formula, space group, case, method, volume [Å³/atom], measured
chrysoberyl (beryllium aluminate), -, -, r²SCAN, 8, "volume 8.12 Å³/atom (298 K, diffraction)"
tetragonal FeNiSi4, "P4/mmm, tetragonal", -, r²SCAN, 13, -
cubic AlN4Ti3, "Pm-3m, cubic", -, r²SCAN, 9, -
Li3CaHf12N16, Im-3m, -, r²SCAN, 11, -
tetragonal AlRbTe2, "I4/mcm, tetragonal", -, r²SCAN+rVV10, 34, -
tetragonal As4CuGaSi2, "I-4, tetragonal", -, r²SCAN+rVV10, 21, -
indium phosphide (InP), -, no spin, HSEsol, 25, InP (F-43m): volume 25.41 Å³/atom (diffraction)
monoclinic CdGe6Te7, "Cm, monoclinic", -, r²SCAN+rVV10, 27, -
hexagonal GeNTi2, "P6_3/mmc, hexagonal", -, r²SCAN, 13, -
Li2NiIr2Zn, Cm, -, r²SCAN, 13, -
tetragonal Pd5Se6Tl2, "P4_2/mnm, tetragonal", -, r²SCAN, 25, -
rhombohedral Ba2P6Pr7, "R-3m, rhombohedral", -, r²SCAN+rVV10, 32, -
orthorhombic MoSi4Ti, "F222, orthorhombic", -, r²SCAN, 14, -
LiCu2Mn6Te9, Imm2, -, r²SCAN, 30, -
monoclinic B2CsO6P, "C2/c, monoclinic", -, r²SCAN, 14, -
cubic nickel dioxide (NiO2), "Fd-3m, cubic", -, r²SCAN+U, 10, -
MoRu3BeSi2, Pnma, -, r²SCAN, 13, -
monoclinic AlC4N14NaOSi6, "P2_1, monoclinic", -, PBE0, 13, -
orthorhombic Ge4Pr2Zn, "Pnma, orthorhombic", -, GGA-PBEsol, 21, -
KW2N4, Pmm2, -, r²SCAN, 15, -
trigonal Be15O16Zn, "P3m1, trigonal", -, r²SCAN, 7, -
triclinic Ba2HfLa2N2O10Ti3, "P1, triclinic", -, r²SCAN, 13, -
tetragonal AgNa2PS4, "I-42m, tetragonal", -, r²SCAN, 21, -
hexagonal KSSeTa, "P6_3mc, hexagonal", -, r²SCAN+rVV10, 21, -
LiMgCdInTe4, I-4, -, HSE, 34, -
orthorhombic CdLi2S4Sn, "Pmn2_1, orthorhombic", no spin, r²SCAN+rVV10, 22, "CdLi2S4Sn (Pmn21): volume 22.48 Å³/atom (296 K, diffraction)"
Zn2I5Cl, P21/m, -, r²SCANh, 39, -
monoclinic O8SnTi3, "C2/m, monoclinic", -, B3LYP, 13, -
trigonal C5Ge3Mo4Zr4, "P-3m1, trigonal", -, GGA-PBEsol, 14, -
triclinic Fe3Li2Na4O16P4, "P-1, triclinic", -, r²SCAN+U, 11, -
orthorhombic AlITe, "Pnma, orthorhombic", -, r²SCAN+rVV10, 37, -
orthorhombic InO2Sc3, "Pmmn, orthorhombic", -, r²SCAN, 18, -